PBEsol predicts that PdPtSeTe in Pmm2, #25 has a volume of 23.8 Å³/atom.
r2SCAN gives Ba₃ZrTi₂O₉ in Pmm2, #25 (at 4 GPa) a volume of 13.3 Å³/atom.
PBEsol predicts that anatase TiO2 in I41/amd (+1% uniaxial strain along [110]) has a volume of 11.3 Å³/atom. Experimentally, unstrained TiO2 (I41/amd) has a volume of 11.36 Å³/atom (diffraction).
PET-OMat-S (machine-learned potential) predicts that TaMoN₂ in P6̄m2, #187 has a volume of 10.5 Å³/atom.
PBEsol gives VMoN₂ in P6̄m2, #187 a volume of 9.1 Å³/atom.
r2SCAN gives Ge₃Si₈C in Cm, #8 (ε_[100] = -1.5%, uniaxial) a volume of 19.7 Å³/atom.
LDA predicts that Zn₃CSe in Pmmm, #47 has a volume of 15.2 Å³/atom.
PBEsol gives Tl₃CeF₆ in Fm3̄m, #225 (at 2 GPa) a volume of 21.3 Å³/atom.
LDA predicts that RbAgF3 in Pm-3m (started as Pm-3m) has a volume of 15.4 Å³/atom. Experiment gives RbAgF3 (I4/mcm) a volume of 16.94 Å³/atom (diffraction).
GFN1-xTB (tight binding) gives ordered Sn₀.₁Ge₀.₉ in Imm2, #44 (at 2 GPa) a volume of 24.3 Å³/atom.
PBEsol predicts that ZnCuMn₄O₈ in F4̄3m, #216 has a volume of 9.6 Å³/atom.
PET-OMAD-S (machine-learned potential) gives B1 LaBi a volume of 35.8 Å³/atom.
rev-vdW-DF2 predicts that WTiSe₂Te₂ in P6̄m2, #187 (+1% equibiaxial strain in (0001)) has a volume of 23.9 Å³/atom.
PBEsol gives ZrMoN₂ in P6̄m2, #187 (+1.5% equibiaxial strain in (0001)) a volume of 11.1 Å³/atom.
PBE predicts that MnRuCo₂Pt₂Ni₂ in P4/mmm, #123 has a volume of 12.9 Å³/atom.
EAM (force field) gives W₅Mo₂ in Fmmm, #69 (+1.5% equibiaxial strain in (100)) a volume of 16.1 Å³/atom.